Computed values

CsCuF6 in R-3, #148 (fixed CsAuF6 cell) was studied in PBEsol+DMFT, where its highest long-lived on-site d-electron moment in the paramagnetic (PM) phase equals 0.000 Bohr magnetons and its maximum instantaneous local moment of a d shell equals 1.105 Bohr magnetons.
Within PET-OMAD-S (machine-learned potential), Ag2CdSiSe2Te2 in Fmm2, #42 is found to have a Hill-averaged shear modulus GH of 13.84 GPa, a Hill Young's modulus EH of 38.01 GPa, an isotropic Poisson ratio (VRH) of 0.373, a polycrystalline longitudinal sound velocity of 3.446 km/s, a polycrystalline transverse sound velocity of 1.551 km/s and a Debye temperature from elastic constants of 172.0 K.
Zn3SSeTe in Imm2, #44 was studied in BLYP+D3(BJ), where its calculated lowest direct bandgap equals 1.142 eV.
Ti2Cr2CN3 in Cmm2 (+1.5% uniaxial strain along [001]) was studied in HSE06 hybrid DFT, where its net magnetization equals 0.00 Bohr magnetons per atom.
Within RPA@r2SCAN, FeB2 in Pmmn, #59 is found to have a formation energy per atom of -0.16 eV atom⁻¹.
hexagonal close-packed Zn was studied in HSE03 (remark: doubtful: the k-mesh, or the interpolation on it, may be too coarse), where its DOS near EF (about ±0.2 eV) equals 0.200 states/eV per atom and its avg. Fermi velocity vF equals 14.11 10⁵ m/s.
Kr in Fm-3m was studied in DFT-LDA, where its me* equals 0.40 m0. Experiment gives Kr (solid, Fm-3m) an electron mass of 0.5 m_e (from Wannier series of methyl iodide impurity, impurity absorption spectra).
Within CHGNet 0.3.0 (machine-learned potential), Ta3N5 in Cmcm (+1% biaxial strain in the (100) plane) is found to have an atomic volume of 13.2 Å3/atom. In experiments on unstrained Ta3N5 (Cmcm), the volume is 12.82 Å³/atom (diffraction).
Within HSE06 hybrid DFT, BaCoNi3O8 in R-3m is found to have an atomic volume of 13.1 Å3/atom.
Within r2SCAN meta-GGA, Ti8MoWIr6 in I4/mmm, #139 is found to have a DOS near EF (about ±0.4 eV) of 0.839 states/eV per atom.
Within r2SCAN meta-GGA, Cd6Se5Te in P-3m1, #164 is found to have a formation energy per atom of -0.59 eV atom⁻¹.
CoSnO3 in R-3, #148 (-3% strain applied along the [0001] axis) was studied in BEEF-vdW, where its net magnetization equals 0.60 Bohr magnetons per atom.